Computed values

Compound & Space group & Case & Method & Computed band gap [eV] & observed \\
\hline
Ca2HfTiO6 & I4/m & under an applied pressure of 3 GPa & GW (G₀W₀@r2SCAN) & 5.0 & - \\
Rb8AgAuBr6 & Immm & same cell size and shape as Cs8AgAuBr6 & DFT-HSE06 & 2.6 & - \\
langasite-type La3Ga5SnO14 & - & -3% (0001) biaxial strain & DFT-HSE06 & 5.3 & unstrained La3Ga5SnO14 (P321): band gap = 4.6 eV (UV-vis absorption edge) \\
Ba3SrTaNbO9 & P3m1 & +3% biaxial strain in the (0001) plane & DFT-HSE06 & 4.4 & - \\
Fe2Pd3Pt2Ni & Amm2 & under uniaxial strain of -3% in the [010] direction & DFT-PBEsol & 0.0 & - \\
LaNi2TaO6 & R3 & - & DFT-PBEsol & 0.9 & - \\
Nb2Te9 & C2/c & - & r2SCAN+D3(BJ) & 0.5 & - \\
CuTeAsSe & R3m & - & DFT (LDA) & 0.3 & - \\
Ga7As4Sb3 & R3 & - & PBEsol0 & 1.8 & - \\
BeCdGeO4 & I-4 & - & evGW0@r2SCAN & 5.0 & - \\
Sr6IrO & P-31m & - & vdW-DF2 & 0.0 & - \\
TaSeS & P-3m1 & on the lattice of ZrSeS & rev-vdW-DF2 & 0.0 & unstrained TaSeS (1T, P-3m1): band gap = 0 eV (a metal, no gap) \\